Simulation summary

Formula & Symmetry & System & Method & Remark & Volume [Å³/atom] & experimental value \\
\hline
Ge$_{3}$Si$_{5}$ & #25 & - & PET-OMat-S (machine-learned potential) & - & 21.5 & - \\
Ca$_{2}$TiSnO$_{6}$ & #123 & - & GGA-PBE & - & 12.6 & - \\
stannite Ag$_{2}$ZnSnTe$_{4}$ & - & uniaxially strained by -3% along [001] & GGA-PBE & - & 33.4 & - \\
GeSi$_{2}$O$_{6}$ & #21 & biaxially strained by -1% in the (001) plane & DFT-LDA & - & 14.3 & - \\
V$_{6}$GaSi & #200 & biaxially strained by +3% in the (001) plane & MACE-MPA-0 (machine-learned potential) & - & 13.6 & - \\
HfZr$_{3}$O$_{8}$ & #166 & under an applied pressure of 2.5 GPa & GGA-PBE & - & 11.0 & - \\
VMoGeSi3 & Amm2 & - & GGA-PBEsol & - & 13.3 & - \\
CuO & P42/mmc & - & DFT-LDA & - & 10.5 & CuO (C2/c): volume 9.85 Å³/atom (diffraction) \\
GaAl6SbAs6 & Imm2 & - & GGA-PBE & - & 24.5 & - \\
YTaAg$_{2}$Cu$_{8}$ & #160 & biaxially strained by -1% in the (0001) plane & GGA-PBE & - & 14.4 & - \\
Sb₂SSeTe & R3m & ε_biax = -0.75% in the (0001) plane & r2SCAN+rVV10 & - & 27.7 & - \\
titanium monosilicide & #225 & - & GGA-PBEsol & - & 16.0 & - \\
BaPbSn$_{2}$O$_{6}$ & #8 & - & MACE-MPA-0+D3(BJ) (machine-learned potential) & - & 14.2 & - \\
In$_{3}$GaSe$_{4}$ & #121 & - & GGA-PBEsol & - & 25.5 & - \\
TaReS$_{2}$Te$_{2}$ & #44 & biaxially strained by +1.5% in the (010) plane & SevenNet-0 (machine-learned potential) & doubtful: it relaxed to a cell whose proportions differ from the given one's by over 8% & 23.8 & - \\
Cu$_{3}$Al & #59 & - & DFT-LDA & - & 11.5 & - \\
Cd$_{3}$SeTe$_{2}$ & #119 & - & GGA-PBE & - & 34.3 & - \\
MnFeCo$_{6}$ & #123 & biaxially strained by +2.4% in the (100) plane & MEAM (force field) & - & 11.4 & - \\
FeCo$_{2}$NiB$_{4}$ & #6 & - & DFT-LDA & - & 7.4 & - \\
copper & #139 & under an applied pressure of 9 GPa & GFN1-xTB (tight binding) & - & 12.8 & Cu (Fm-3m) at ambient pressure: volume 11.81 Å³/atom (diffraction) \\
ZrTi$_{3}$Ge$_{4}$Si$_{4}$ & #5 & uniaxially strained by +0.5% along [001] & GGA-PBE & - & 16.0 & - \\
Ag$_{3}$Cu$_{2}$Cl$_{5}$ & #12 & biaxially strained by -2% in the (010) plane & SevenNet-l3i5 (machine-learned potential) & - & 23.5 & - \\
CoVO$_{4}$ & #65 & - & DFT-LDA & - & 8.8 & - \\
Hg$_{7}$S$_{2}$Se$_{5}$ & #160 & - & GGA-PBE & - & 29.7 & - \\